Calculations on InGaNSb (space group #160) (-1.6% axial strain in the [0001] direction) with PET-OMat-S (machine-learned potential) yield a volume of 22.2 Å³ per atom.
With DFT-PBEsol, we obtain for CuCd2Zn5O8 (space group P3m1) a volume of 12.7 Å³ per atom.
Calculations on Sr2PbRuO6 (space group P4/mmm) with DFT-PBEsol yield a volume of 13.8 Å³ per atom.
Calculations on ZrCoAs (space group P42/mmc) with RPBE yield a volume of 17.8 Å³ per atom.
With MACE-MPA-0 (machine-learned potential), we obtain for the Hf-V-Rh compound Hf₂VRh (space group #141) a volume of 17.6 Å³ per atom.
With MACE-MPA-0 (machine-learned potential), we obtain for Mg4ZrSiO8 (space group C2/m) a volume of 11.1 Å³ per atom.
Calculations on Cu3Au-type Ni₃Pt with MEAM (force field) yield a volume of 12.0 Å³ per atom.
With DFT-PBE, we obtain for InSbAlAs₃ (space group #44) a volume of 29.5 Å³ per atom.
With DFT-PBEsol, we obtain for δ-MoN (space group P63mc) a volume of 9.8 Å³ per atom. Experimentally, MoN (P63mc) has a volume of 10.01 Å³/atom (diffraction).
With PBE+D3(BJ), we obtain for ordered RuSe₁.₅Te₀.₅ (space group #156) a volume of 20.6 Å³ per atom.
With DFT (LDA), we obtain for GaTe (space group F-43m) a volume of 33.4 Å³ per atom. In experiments on GaTe (C2/m), the volume is 29.94 Å³/atom (diffraction).
Calculations on sillimanite (Al₂SiO₅) with SevenNet-0 (machine-learned potential) yield a volume of 10.7 Å³ per atom. Experiment gives it a volume of 10.38 Å³/atom (298 K, diffraction).
Calculations on hafnium telluride (Hf₃Te₄) (space group #166) (-1.5% equibiaxial strain in (0001)) with PBE+D3(BJ) yield a volume of 26.3 Å³ per atom.
With SevenNet-l3i5 (machine-learned potential), we obtain for MoP (space group P-6m2) (+1% biaxial strain in the (10-10) plane) a volume of 14.7 Å³ per atom. Measurements on unstrained MoP (P-6m2) find a volume of 14.35 Å³/atom (diffraction).
With PET-OMat-S (machine-learned potential), we obtain for ruthenium cobalt nickel silicide (RuCoNi₂Si₈) (space group #99) a volume of 13.6 Å³ per atom.
With DFT (LDA), we obtain for CuAu-I ordered InGaAs2 (space group P-4m2) a volume of 24.9 Å³ per atom.